In experiments on unstrained Sr3SiO (Pnma), the band gap is 0.84 eV (powder, diffuse reflectance). orthorhombic Sr3SiO in #74 (+0.5% biaxial strain in the (100) plane) was studied in r2SCAN, where its computed energy band gap equals 0.42 eV. Within LDA, trigonal H8TiN2F6 in #164 is found to have a computed energy band gap of 5.07 eV. Within TM, trigonal CoAuCu4Sn6 in #164 is found to have a computed energy band gap of 0.00 eV. Within HSE06, monoclinic AuCdAlTe3 in #8 is found to have a computed energy band gap of 0.75 eV. Within HSE06, La3SeO3 in R-3 (on the lattice of La3SO3) is found to have a computed energy band gap of 0.83 eV. Within HSE06, monoclinic ordered GeSe0.25Te0.75 in #8 (+5.4% shear strain between [010] and [001]) is found to have a computed energy band gap of 0.40 eV. Sn4PbGe3Se2Te6 in Pm was studied in HSE12s, where its computed energy band gap equals 0.38 eV. Within HSE12s+SOC, orthorhombic ordered Ba2.5Sr1.5CaZn in #44 is found to have a computed energy band gap of 0.00 eV. rhombohedral Ga6AlP6As in #160 was studied in HSE06, where its computed energy band gap equals 2.01 eV. rhombohedral BaMgZn2 in #160 (+1% uniaxial strain along [0001]) was studied in HSE06, where its computed energy band gap equals 0.00 eV. Within LC-ωPBE, tetragonal AgY3As2Te2 in #115 is found to have a computed energy band gap of 6.05 eV. Experiment gives SnO2 (P42/mnm) a band gap of 3.6 eV (n-type). cubic tin(IV) oxide in #227 (-3.6% uniaxial strain along [110], other dimensions held) was studied in DD-r²SCANH, where its computed energy band gap equals 5.22 eV. Within PBEsol, monoclinic MgCuAgZn6 in #8 is found to have a computed energy band gap of 0.00 eV. Within WC, orthorhombic InGa3Al2N6 in #21 is found to have a computed energy band gap of 1.79 eV. Within GW (G0W0 from r²SCAN), rhombohedral Pb4SnSe2Te3 in #166 (+2.25% biaxial strain in the (0001) plane) is found to have a computed energy band gap of 0.42 eV. Within LDA, orthorhombic ordered Ba0.5Sr0.5ZrO3 in #51 (Pmma order with 67% unlike pairs) is found to have a computed energy band gap of 3.32 eV.